DFT results

ZnSnN2 (zinc tin nitride) [Pmn21]
functional: PBEsol
average volume per atom: 13.4 Å3/atom

cubic ZrBaO3 [Pm-3m], +1.6% (110) biaxial strain
functional: rigid-ion Morse (force field)
average volume per atom: 15.1 Å3/atom
measured: unstrained ZrBaO3 (Pm-3m): volume 14.73 Å³/atom (diffraction)

VN (vanadium nitride) [Fm-3m], external pressure of 9 GPa
functional: PET-OMat-S (machine-learned potential)
average volume per atom: 8.5 Å3/atom
measured: VN (Fm-3m) at ambient pressure: volume 8.79 Å³/atom (diffraction)

TiVO4 (titanium vanadium oxide) [I-4m2], -1% (110) biaxial strain
functional: MACE-MPA-0 (machine-learned potential)
average volume per atom: 11.5 Å3/atom